First-principles data

Rh3La in R-3m (at 6 GPa) was studied in DFT (PBEsol), where its atomic volume equals 17.0 Å3/atom. In the lab, Rh3La (R-3m) at ambient pressure shows a volume of 18.06 Å³/atom (diffraction). TiHf2O6 in P-3m1 was studied in DFT (PBEsol), where its atomic volume equals 10.1 Å3/atom. ordered Ta0.5Nb0.5N in P2/m (at 3 GPa) was studied in LAK, where its atomic volume equals 11.2 Å3/atom. Within MACE-MPA-0 (machine-learned potential), Cu3Au-type Ir3Zr (-0.5% biaxial strain in the (001) plane) is found to have an atomic volume of 15.8 Å3/atom. Measurements on unstrained Ir3Zr (Pm-3m) find a volume of 15.29 Å³/atom (diffraction). TiHfN in Pmn21 (+3.6% uniaxial strain along [010]) was studied in DFT (PBE), where its atomic volume equals 14.1 Å3/atom. Within DFT (PBEsol), Na6SbBi in P-6m2 is found to have an atomic volume of 29.6 Å3/atom. cubic BaTiO3 in Pm-3m (-3% uniaxial strain along [111]) was studied in DFT-LDA, where its atomic volume equals 12.1 Å3/atom. As measured, unstrained BaTiO3 (Pm-3m) has a volume of 13.14 Å³/atom (298 K, diffraction). Within rVV10, Ge2As2Te5 in P-3m1 (P-3m1 order with 43% unlike pairs) is found to have an atomic volume of 29.3 Å3/atom. ordered Mg0.25Cd0.25Zn0.5O in P3m1 (+2% biaxial strain in the (11-20) plane) was studied in MACE-MPA-0 (machine-learned potential), where its atomic volume equals 13.7 Å3/atom. SnZnSb2 in I-42d (+0.8% uniaxial strain along [001]) was studied in DFT (PBEsol), where its atomic volume equals 31.2 Å3/atom. Within DFT (PBE), SnPb3Te4 in P4/mmm is found to have an atomic volume of 34.8 Å3/atom. Within PET-OMat-S (machine-learned potential), Cr2V in P-3m1 is found to have an atomic volume of 12.5 Å3/atom. Sn2Si3C5 in Cm (+1.2% uniaxial strain along [010]) was studied in DFT (PBE), where its atomic volume equals 12.7 Å3/atom. KScHf2O6 in Amm2 was studied in DFT (PBEsol), where its atomic volume equals 13.5 Å3/atom. Within DFT (PBEsol), AlCu2Ag in R3m (at 3 GPa) is found to have an atomic volume of 13.2 Å3/atom. Within DFT (PBEsol), SnZrSrCaO6 in F-43m is found to have an atomic volume of 13.6 Å3/atom. SnZr2Pb3O9 in Cm was studied in DFT (PBEsol), where its atomic volume equals 14.3 Å3/atom. fcc Ti was studied in DFT (PBEsol), where its atomic volume equals 16.7 Å3/atom. In experiments on Ti (P63/mmc), the volume is 17.66 Å³/atom (diffraction). Within DFT (PBEsol), CdCu in Pm-3m (+0.5% biaxial strain in the (001) plane) is found to have an atomic volume of 15.4 Å3/atom. Within r²SCAN+D3(BJ), Sn2HfS6 in P-3m1 is found to have an atomic volume of 22.7 Å3/atom. TiSr3O5 in I4/mcm was studied in rigid-ion Morse (force field), where its atomic volume equals 15.7 Å3/atom. Tl3ClBr2 in P-6m2 (+1.2% biaxial strain in the (0001) plane) was studied in DFT (PBE), where its atomic volume equals 37.8 Å3/atom. MnPtCuNi5 in Pmmm was studied in DFT (PBEsol), where its atomic volume equals 11.4 Å3/atom. MnTe in P63/mmc (+3.6% biaxial strain in the (0001) plane) was studied in DFT (PBEsol), where its atomic volume equals 23.0 Å3/atom. In the lab, unstrained MnTe (Fm-3m) shows a volume of 26.73 Å³/atom (diffraction). Within rev-vdW-DF2, Sn6S in P-31c (-0.5% biaxial strain in the (0001) plane) is found to have an atomic volume of 26.2 Å3/atom. NbMgPBr in Pmm2 was studied in DFT (PBEsol), where its atomic volume equals 24.1 Å3/atom. Li6CS in P-6m2 was studied in SCAN, where its atomic volume equals 12.1 Å3/atom. Within MACE-MPA-0 (machine-learned potential), ordered Si0.5Sn0.5 in R3m is found to have an atomic volume of 27.3 Å3/atom. Within rigid-ion Morse (force field), ZrO2 in Pca21 (+2% biaxial strain in the (100) plane) is found to have an atomic volume of 11.7 Å3/atom. When unstrained ZrO2 (Pca21) is measured, the volume is 11.28 Å³/atom (diffraction). Within DFT (PBE), Pb3Zr2TiO9 in Amm2 (at 6 GPa) is found to have an atomic volume of 13.6 Å3/atom. ordered GeSc2Se1.5Te2.5 in R3m was studied in DFT-LDA, where its atomic volume equals 25.4 Å3/atom. SrSbBr in Fdd2 was studied in DFT (PBEsol), where its atomic volume equals 33.5 Å3/atom.